Within r2SCAN, niobium at the vanadium position in VScO4 (space group #63) (1/6 substitution) is found to have a computed largest gap near EF of 3.517 eV and a computed HOMO-LUMO gap of 3.517 eV. Experimentally, undoped VScO4 (I41/amd) has an optical gap of 3.49 eV (77 K, lowest band of the luminescence excitation spectrum).

Within PET-OMat-S+D3(BJ) (machine-learned potential), the CuBaAs(100) surface (space group #109) (11.0 Å thick film) is found to have a surface energy σ of 1.05 J/m².

Within v2-sregTM, sulfur at the nitrogen position in NiBa3N2O (space group #123) (1/8 substitution) is found to have a M_tot per cell of 6.958 μ_B and a maximum atom-resolved spin moment of 0.987 μ_B.

Within B1WC, AuLa2LiO2Se2 (space group #115) is found to have a computed bandgap energy of 2.11 eV.

Within SG4, the AlTi2HfN(110) surface (space group #63) (11.9 Å thick film) is found to have an electronic DOS in a window of about ±0.2 eV centered on the Fermi energy of 0.838 states/eV per atom.

Within PBEsol, Zr substituting for Mn in MnGaGe (space group P4/nmm) (1 in 8) is found to have an electronic DOS in a window of about ±0.4 eV centered on the Fermi energy of 0.500 states/eV per atom, a spin polarisation near the Fermi level of -2.41 %, a M_tot per cell of 14.74 μ_B and a maximum atom-resolved spin moment of 2.296 μ_B.

Within PBEsol+DMFT, Ni4Fe (space group #166) is found to have a largest long-lived d-shell local moment in the paramagnetic state of 2.015 μ_B and a maximum short-time (τ = 0) d-shell moment of 2.486 μ_B.

Manganese at the tantalum position in TaLaBa2O6 (space group #148) (1/4 substitution) was studied in r2SCAN, where its M_tot per cell equals 4 μ_B and its maximum atom-resolved spin moment equals 2.646 μ_B.

A (001) film of Y2Sb (about 8 Å thick) was studied in PBEsol+SOC, where its electronic DOS in a window of about ±0.2 eV centered on the Fermi energy equals 0.859 states/eV per atom.

GeS2 (space group #137) was studied in MACE-MPA-0+D3(BJ) (machine-learned potential), where its Voigt–Reuss–Hill shear modulus equals 9.60 GPa, its E_Hill equals 24.43 GPa, its elastic stiffness constant C11 equals 105.8 GPa, its elastic stiffness constant C12 equals 3.75 GPa, its elastic stiffness constant C13 equals 3.34 GPa and its elastic stiffness constant C33 equals 9.53 GPa. In the lab, GeS2 (amorphous) shows a shear modulus of 8.9 GPa and a Young's modulus of 20 GPa.

MgZn2O3 (space group Fmmm) was studied in r2SCAN, where its cell volume per atom equals 9.6 Å3/atom.

Within WC, SnLiRbBr3Cl3 (space group #1) (remark: doubtful: it includes the strain energy of another functional's geometry) is found to have a formation energy of -1.35 eV atom⁻¹.

Mo3ZrHf2N6 (space group #189) was studied in r2SCAN, where its cell volume per atom equals 11.0 Å3/atom.

CuK2Rb3AsP (space group #160) was studied in optB88-vdW, where its computed bandgap energy equals 0.86 eV.

ordered Cs2Cd0.5Hg0.5Te2 (space group #23) was studied in MACE-MPA-0+D3(BJ) (machine-learned potential), where its formation energy equals -0.83 eV atom⁻¹.

Within PET-OMat-S (machine-learned potential), neutral chromium on the titanium site (site 1 of 2) in CrTi3N4 (space group #47) (32 atoms per supercell, pure elements as reference) is found to have a defect formation enthalpy ΔHf of 2.67 eV.

the Ag2SrS2(0001) surface (space group #164) (13.8 Å thick film) was studied in HSE06, where its IP equals 5.09 eV.

Within rev-vdW-DF2, CdIn2GeSe4 (space group #121) is found to have a formation energy of -0.37 eV atom⁻¹.

Within PBEsol, the MoCuO4-III(001) surface (17.4 Å thick film) (remark: not the ground state) is found to have a surface energy σ of 0.31 J/m².

Within PBEsol+D3, the ordered Cd0.6Hg0.2Zn0.2S(11-20) surface (space group #160) (8.1 Å thick film) is found to have an IP of 5.77 eV.

Silicon at the nitrogen position in Rb2TeN2 (space group #15) (1/12 substitution) was studied in LDA, where its computed largest gap near EF equals 0.676 eV and its computed HOMO-LUMO gap equals 0.269 eV.

the Ni3PtCo2(0001) surface (space group #166) (18.5 Å thick film) was studied in PBEsol, where its E_vac − EF equals 5.15 eV.

Al3In2P2Sb3 (space group Imm2) was studied in r2SCAN, where its formation energy equals -0.35 eV atom⁻¹.

the Ni6Pd(11-20) surface (space group #166) (3.8 Å thick film) was studied in MACE-MPA-0 (machine-learned potential), where its surface energy σ equals 2.08 J/m².